formula; space group; case; functional; remark; result; expt.
Hf3N4; Pnma; -; Hartree-Fock+SOC; -; volume 12.7 Å³/atom; Hf3N4 (I-43d): volume = 10.75 Å³/atom (diffraction)
ZrTiNiSi₃; No. 38; -; HSE; without LO-TO splitting; top optical phonon 413 cm-1; -
Na₂InAsI₆; No. 146; -; r²SCAN; -; lowest optical phonon at the zone centre (negative if imaginary) 31.24 cm⁻¹; -
CsRbLi2S2; P4mm; -; PET-MAD-S 1.6 (machine-learned potential); -; lowest optical phonon at the zone centre (negative if imaginary) 65.96 cm⁻¹; -
Rb2LiIrBr6; P-3m1; -; r²SCAN; -; "lattice constant a 7.396 Å; lattice constant c 6.442 Å; density 4.622 g/cm³; mean distance to the nearest neighbour 2.748 Å; mean distance from Br to its 2 nearest neighbours 2.603 Å"; -
Al₂NP; No. 160; under an applied pressure of 5 GPa; r²SCAN; without LO-TO splitting; top optical phonon 687 cm-1; -
In₂BP₂Sb; No. 156; -; PET-OMat-S (machine-learned potential); doubtful: the cell is unstable against strain in DFT; "shear modulus (Hill average) 9.34 GPa; Young's modulus (Hill average) 26.42 GPa; elastic constant C11 48.50 GPa; elastic constant C12 43.56 GPa; elastic constant C13 58.40 GPa; elastic constant C33 120.8 GPa"; -
Au₂ZnGeS₄; No. 121; -; r2SCANh; -; theoretical band gap 0.67 eV; -
Ta₄GaAlC₂; No. 187; -; SOGGA; -; density of states within about 0.2 eV of the Fermi level 0.345 states/eV per atom; -
Cd2HgZnTe4; Pm; -; BEEF-vdW; doubtful: the gap is so narrow that the bands may be crossed or inverted; theoretical band gap 0.08 eV; -
Mg₂ZnO₃; No. 187; (0001) biaxial strain, ε = -1%; PET-OMAD-S (machine-learned potential); -; "energy relative to the unstrained cell 1.780 meV/atom; mean in-plane stress, positive in tension -2.619 GPa"; -
K₂AuH₅; No. 107; -; GGA-PBEsol; -; "hole mass (harmonic mean over directions) 2.022 m_e; shear modulus (Hill average) 8.16 GPa; Young's modulus (Hill average) 20.74 GPa; elastic constant C11 24.52 GPa; elastic constant C12 10.19 GPa"; -
SrCaSnO₄; No. 26; -; MACE-MPA-0 (machine-learned potential); -; "shear modulus (Hill average) 52.83 GPa; Young's modulus (Hill average) 136.4 GPa; highest zone-centre vibration of the computed cell 564.2 cm⁻¹; energy of mixing from Ca2SnO4 and Sr2SnO4 in the Pbam structure 9.974 meV/atom; Poisson's ratio (Hill average) 0.291; longitudinal speed of sound in a polycrystal 5.927 km/s"; -
Tl₂ZrCl₄Br₂; No. 12; -; SOGGA; -; theoretical band gap 2.93 eV; -
Ta4Mo; R-3m; +2.25% uniaxial strain along [11-20]; HSE; -; theoretical band gap 0.00 eV; -
MgV₂Ga₄; No. 139; -; r²SCAN; -; energy of formation -0.22 eV/atom; -
KTlBa₂Br₆; No. 146; -; B3PW91; -; theoretical smallest direct gap 5.716 eV; -
ZnTiF₆; No. 225; -; r²SCAN; -; volume 14.6 Å³/atom; -
MgHfFe4; F-43m; -; HSE; -; "density of states within about 0.2 eV of the Fermi level 0.518 states/eV per atom; spin polarisation near the Fermi level -34.94 %; largest spin moment on one atom 2.780 μB"; -
CN₆O; No. 62; -; r2SCAN+D3(BJ); -; longest distance from N to its first shell of neighbours 1.399 Å; -
Zn₃SeTe₂; No. 25; -; r²SCAN; -; theoretical band gap 1.42 eV; -
YNi4Al; Cmmm; -; HSE; -; lowest optical phonon at the zone centre (negative if imaginary) 110.9 cm⁻¹; -
IrCo₃Si₄; No. 146; -; GGA-PBEsol; without LO-TO splitting; top optical phonon 436 cm-1; -
CaLaZn; I4mm; -; HSE; -; bulk modulus 28 GPa; -
MgYZn₂Ga; No. 119; -; r²SCAN; -; density of states within about 0.2 eV of the Fermi level 0.395 states/eV per atom; -
Zn₂HgPI₃; No. 6; -; GGA-PBEsol; -; bulk modulus 21 GPa; -
TaCo2Sb2; P-3m1; -; r²SCAN; -; lowest optical phonon at the zone centre (negative if imaginary) 99.68 cm⁻¹; -
TiIrP; P-62m; -; PET-MAD-S 1.6 (machine-learned potential); -; lowest optical phonon at the zone centre (negative if imaginary) 72.94 cm⁻¹; -
Cu2SnTe3; Imm2; at 6 GPa; DFT-LDA; -; density of states within about 0.2 eV of the Fermi level 0.105 states/eV per atom; -
Ti₂BN; No. 63; applied [100]–[010] shear of +2.25%; GGA-PBEsol; without LO-TO splitting; top optical phonon 843 cm-1; -
K₄Cu₄SeS₃; No. 44; (010) biaxial strain, ε = +2.4%; HSE; -; volume 23.5 Å³/atom; -
InS; R-3m; +3% shear strain between [11-20] and [0001]; DFT-LDA; -; "energy relative to the unstrained cell 0.936 meV/atom; shear stress 0.390 GPa"; -